{"formula": "tetragonal ordered MgZr0.5Ti0.5O3", "sg": "No. 123", "xc": "GGA-PBE", "average electron effective mass [mₑ]": 0.28}
{"formula": "rhombohedral ordered Mg0.5Cd0.5Te", "sg": "No. 160", "xc": "GGA-PBEsol", "cell volume per atom [Å3/atom]": 34}
{"formula": "Zr3TiO8", "sg": "Amm2", "case": "-1% uniaxial strain along [100]", "xc": "GGA-PBE", "strain energy E_s [meV per atom]": 0.534, "uniaxial stress σ (positive in tension) [GPa]": -1.410}
{"formula": "monoclinic SnGeSi10", "sg": "No. 8", "case": "under biaxial strain of -1.2% in the (010) plane", "xc": "GGA-PBE", "lattice constant a [Å]": 20.30, "cell length b [Å]": 3.972, "cell length c [Å]": 6.756, "density [g cm⁻³]": 3.055, "mean NN distance [Å]": 2.362, "smallest first-neighbour distance of tin [Å]": 2.516}
{"formula": "monoclinic HfTi2V3N6", "sg": "No. 12", "case": "under uniaxial strain of +2% in the [001] direction", "xc": "GGA-PBEsol", "calculated bandgap [eV]": 0.0}
{"formula": "trigonal SnNbS2Se2", "sg": "No. 156", "xc": "r2SCAN+D3(BJ)", "cell volume per atom [Å3/atom]": 22}
{"formula": "cooperite (PtS)", "xc": "r2SCAN meta-GGA", "lowest q = 0 optical phonon frequency ν_opt (minus sign if imaginary) [cm⁻¹]": 108.8}
{"formula": "orthorhombic ordered ScGa0.5Al0.5", "sg": "No. 65", "xc": "MACE-MPA-0 (machine-learned potential)", "lowest q = 0 optical phonon frequency ν_opt (minus sign if imaginary) [cm⁻¹]": -74.31}
{"formula": "trigonal Be8NbCr3", "sg": "No. 156", "xc": "GGA-PBE", "total magnetic moment per atom [Bohr magnetons per atom]": 0.0}
{"formula": "trigonal AgIn", "sg": "No. 156", "case": "under biaxial strain of +2.4% in the (0001) plane", "xc": "r2SCAN meta-GGA", "lattice constant a [Å]": 3.296, "cell length c [Å]": 18.27, "density [g cm⁻³]": 8.603, "mean NN distance [Å]": 2.922, "smallest first-neighbour distance of indium [Å]": 2.939, "maximum first-shell In–neighbour separation r_max [Å]": 3.296}
{"formula": "rhombohedral ScY2AlO6", "sg": "No. 146", "xc": "r2SCAN meta-GGA", "remark": "doubtful: it includes the strain energy of another functional's geometry", "heat of formation [eV/atom]": -3.7}
{"formula": "orthorhombic TiW3", "sg": "No. 40", "xc": "PET-MAD-S 1.6 (machine-learned potential)", "heat of formation [eV/atom]": 0.0}
{"formula": "Cd2ZnS2Se", "sg": "P3m1", "xc": "SevenNet-l3i5 (machine-learned potential)", "heat of formation [eV/atom]": -0.6}
{"formula": "GeS", "sg": "R3m", "xc": "GGA-PBE", "Hill-averaged shear modulus G_H [GPa]": 25.98, "Young's modulus E in the Hill approximation [GPa]": 63.09, "c11 [GPa]": 101.8, "c12 [GPa]": 28.90, "c13 [GPa]": 23.25}
{"formula": "tetragonal Ba2TiO4", "sg": "No. 139", "xc": "GGA-PBEsol", "cell volume per atom [Å3/atom]": 15, "experimental value": "Ba2TiO4 (P21/c): volume 17.61 Å³/atom (diffraction)"}
{"formula": "RuB4", "sg": "Pnnm", "case": "at 2 GPa", "xc": "MACE-MPA-0 (machine-learned potential)", "cell volume per atom [Å3/atom]": 8}
{"formula": "monoclinic ordered In0.75Al0.25P", "sg": "No. 8", "case": "under uniaxial strain of -0.8% in the [001] direction", "xc": "r2SCAN meta-GGA", "lattice constant a [Å]": 13.61, "cell length b [Å]": 4.105, "cell length c [Å]": 7.039, "density [g cm⁻³]": 4.250, "mean NN distance [Å]": 2.455, "smallest first-neighbour distance of aluminum [Å]": 2.365}
{"formula": "open-framework Si (Si24)", "sg": "Cmcm", "xc": "EDIP (force field)", "cell volume per atom [Å3/atom]": 22, "experimental value": "Si (Fd-3m): volume 20.02 Å³/atom (diffraction)"}
{"formula": "ε-FeSi-type NiSi", "case": "under biaxial strain of -0.8% in the (001) plane", "xc": "GGA-PBE", "average DOS within approximately ±0.2 eV of the Fermi level [states/eV per atom]": 0.340, "strain energy E_s [meV per atom]": 1.005, "⟨σ_∥⟩ (tension positive) [GPa]": -1.405}
{"formula": "monoclinic ordered WS0.75Se1.25", "sg": "No. 8", "case": "under biaxial strain of -0.75% in the (100) plane", "xc": "GFN1-xTB (tight binding)", "cell volume per atom [Å3/atom]": 18}
{"formula": "tetragonal ordered AlP0.6As0.4", "sg": "No. 119", "xc": "GGA-PBEsol", "remark": "without LO-TO splitting", "highest Γ-point phonon frequency [cm⁻¹]": 451}
{"formula": "K2PbO3", "sg": "Cmc21", "xc": "HSE06@PBE", "calculated smallest valence-to-conduction band gap at the same k-point [eV]": 2.676}
{"formula": "Y2SnSiO7", "sg": "Cm", "xc": "MACE-MPA-0 (machine-learned potential)", "lowest q = 0 optical phonon frequency ν_opt (minus sign if imaginary) [cm⁻¹]": 99.72}
{"formula": "HfZrN2", "sg": "P-6m2", "case": "+0.8% biaxial strain in the (0001) plane", "xc": "DFT-LDA", "average DOS within approximately ±0.2 eV of the Fermi level [states/eV per atom]": 0.247, "strain energy E_s [meV per atom]": 2.645, "⟨σ_∥⟩ (tension positive) [GPa]": 5.072}
{"formula": "hexagonal Na3Sb", "case": "under 1 GPa", "xc": "GW (G0W0 from PBE)", "calculated smallest valence-to-conduction band gap at the same k-point [eV]": 1.065, "experimental value": "Na3Sb (hexagonal, Na3As type, P63/mmc): band gap 1.1 eV (n-type)"}
{"formula": "BiScSeTe2", "case": "isolated sheet, +4.8% uniaxial strain along the shortest lattice vector", "xc": "r2SCAN meta-GGA", "calculated smallest valence-to-conduction band gap at the same k-point [eV]": 1.081}
{"formula": "trigonal RhNi2", "sg": "No. 164", "xc": "r2SCAN meta-GGA", "average DOS within approximately ±0.2 eV of the Fermi level [states/eV per atom]": 1.053, "mean Fermi velocity ⟨v_F⟩ [10⁵ m/s]": 3.677, "spin polarisation in the vicinity of the Fermi level [%]": -64.14, "maximum spin magnetic moment on a single atom [μ_B]": 0.879}
{"formula": "TiFe3Co2", "sg": "Cmmm", "case": "-3% biaxial strain in the (010) plane", "xc": "EAM (force field)", "strain energy E_s [meV per atom]": 24.49, "⟨σ_∥⟩ (tension positive) [GPa]": -11.57}
{"formula": "monoclinic In2Al3BN6", "sg": "No. 8", "xc": "GGA-PBEsol", "calculated smallest valence-to-conduction band gap at the same k-point [eV]": 1.561}
{"formula": "cubic Mg4TiN4", "sg": "No. 215", "xc": "PET-OMAD-S (machine-learned potential)", "Hill-averaged shear modulus G_H [GPa]": 75.39, "Young's modulus E in the Hill approximation [GPa]": 189.4, "c11 [GPa]": 248.5, "c12 [GPa]": 69.87, "c44 [GPa]": 67.30, "isotropic Poisson ratio (VRH)": 0.256}
{"formula": "tetragonal ordered PbS0.5Se0.5", "sg": "No. 123", "xc": "LDA (VWN)", "remark": "doubtful: it includes the strain energy of another functional's geometry", "energy relative to the Amm2 phase [meV per atom]": -36.99}
{"formula": "ZnSiN2", "sg": "P-6m2", "case": "at 1.5 GPa", "xc": "PBE+D3(BJ)", "calculated bandgap [eV]": 0.0}